{"formula": "YbFe2Ge2", "sg": "#139", "case": "no spin", "xc": "r²SCAN", "remark": "doubtful", "ρ [g cm⁻³]": 9.064, "avg. NN distance rNN [Å]": 2.467}
{"formula": "Sn7S5Se2", "sg": "#166", "xc": "DFT-LDA", "remark": "doubtful: it includes the strain energy of another functional's geometry", "E_form [eV per atom]": -0.57}
{"formula": "K2O", "sg": "#136", "xc": "MACE-MPA-0 (machine-learned potential)", "bulk modulus K [GPa]": 22}
{"formula": "Mo2VSe2Te4", "sg": "#156", "case": "+2% biaxial strain in the (0001) plane", "xc": "vdW-DF2", "net magnetization [μB/atom]": 0.13}
{"formula": "Nb2TaVGe2", "sg": "Immm", "xc": "GGA-PBEsol", "θD^el [K]": 361.5}
{"formula": "HgPb3Se2Te2", "sg": "#160", "xc": "PET-MAD-S 1.6 (machine-learned potential)", "elastic stiffness constant C11 [GPa]": 42.26, "elastic stiffness constant C12 [GPa]": 54.83, "elastic stiffness constant C13 [GPa]": 34.79, "elastic stiffness constant C33 [GPa]": 63.01, "elastic stiffness constant C44 [GPa]": -9.27}
{"formula": "Cu2CdSiTe3S", "sg": "#7", "xc": "PET-MAD-S 1.6+D3(BJ) (machine-learned potential)", "V/N [Å^3/atom]": 25.1}
{"formula": "In6GaN7", "sg": "R3", "case": "+2.4% uniaxial strain along [1-100], other dimensions held", "xc": "PET-OMat-S (machine-learned potential)", "E_strain [meV per atom]": 5.877, "uniaxial stress σ (positive in tension) [GPa]": 5.050}
{"formula": "HgMn2GeO6", "sg": "#146", "xc": "PET-OMat-S (machine-learned potential)", "V/N [Å^3/atom]": 11.6}
{"formula": "Ni3AgSn2Bi", "sg": "#8", "xc": "BLYP", "remark": "doubtful: it includes the strain energy of another functional's geometry", "E_form [eV per atom]": 0.21}
{"formula": "UGeSe", "sg": "I4/mmm", "case": "+1.5% uniaxial strain along [001], other dimensions held", "xc": "PBEsol+SOC", "remark": "doubtful", "density of states N(E) averaged over approximately EF ± 0.2 eV [states/eV per atom]": 1.470, "largest local magnetic moment (spin contribution) [μB]": 1.318, "maximum absolute m_orb over all atomic sites [μB]": 1.848, "experiment": "unstrained UGeSe (UGeTe type, I4/mmm): ordered moment 0.3 μB (for U)"}
{"formula": "1T-CrTe2", "case": "on the lattice of NbTe2", "xc": "r²SCAN+SOC", "net magnetization [μB/atom]": 0.84, "experiment": "unstrained CrTe2 (P-3m1): saturation moment per atom 0.7 μB (magnetisation)"}
{"formula": "SnSeTe", "sg": "C2/m", "case": "+1% biaxial strain in the (100) plane, other dimensions held", "xc": "GGA-PBEsol", "remark": "doubtful: the average over energy may be far from the value at the Fermi level itself, and can even change the other way", "density of states N(E) averaged over approximately EF ± 0.2 eV [states/eV per atom]": 0.458}
{"formula": "C12H8AgN5O3", "sg": "#5", "case": "at 6 GPa", "xc": "HSE06+D3", "cell length a [Å]": 26.09, "cell parameter along the b axis [Å]": 6.052, "c-axis lattice parameter [Å]": 3.305, "ρ [g cm⁻³]": 2.432, "avg. NN distance rNN [Å]": 1.188, "smallest first-neighbour distance of silver [Å]": 2.205}
{"formula": "Ti3Ru2Cu", "sg": "I4/mmm", "case": "I4/mmm order with 67% unlike pairs", "xc": "PET-OMAD-S (machine-learned potential)", "shear modulus (VRH average) [GPa]": 58.55, "isotropic Young's modulus in the Voigt–Reuss–Hill (VRH) scheme [GPa]": 158.3, "highest Gamma-point phonon wavenumber of the calculated cell [1/cm]": 303.6, "relative energy E_rel (reference: P4/mmm ordering) [meV per atom]": 15.92, "Poisson's ratio from the Hill-averaged bulk and shear moduli": 0.351, "longitudinal wave velocity of the polycrystalline aggregate [km s⁻¹]": 5.644}
{"formula": "Cs2CeBr6", "sg": "P-3m1", "xc": "SG4", "shear modulus (VRH average) [GPa]": 3.99, "isotropic Young's modulus in the Voigt–Reuss–Hill (VRH) scheme [GPa]": 10.29, "elastic stiffness constant C11 [GPa]": 19.05, "elastic stiffness constant C12 [GPa]": 6.17, "elastic stiffness constant C13 [GPa]": 3.31}
{"formula": "K7Au5Sb4O16", "sg": "#3", "xc": "r²SCAN", "V/N [Å^3/atom]": 15.8}
{"formula": "CuCl2", "sg": "#14", "xc": "rVV10", "bulk modulus K [GPa]": 25}
{"formula": "ZnS", "sg": "#156", "xc": "HSE", "theoretical electronic band gap [eV]": 3.28, "experiment": "ZnS (β (cubic)): band gap 3.6 eV (direct)"}
{"formula": "LaLuAl2O6", "sg": "#123", "case": "at 12 GPa", "xc": "HSE", "relative volume variation [%]": -4.842}
{"formula": "Sc3Ga", "sg": "#139", "xc": "r²SCAN", "density of states N(E) averaged over approximately EF ± 0.2 eV [states/eV per atom]": 0.774, "average band velocity magnitude at EF [10⁵ m/s]": 1.904, "E − E(P63/mmc) [meV per atom]": 46.49}
{"formula": "Mg4ZnSeTe4", "sg": "#8", "xc": "revM06", "theoretical electronic band gap [eV]": 4.35}
{"formula": "V2GaSi", "sg": "P63/mmc", "xc": "HSE", "theoretical electronic band gap [eV]": 0.00}
{"formula": "InB2N3", "sg": "P63/m", "case": "at 1 GPa", "xc": "optB88-vdW", "harmonic average of the effective mass of holes over crystal directions [m_e]": 1.627}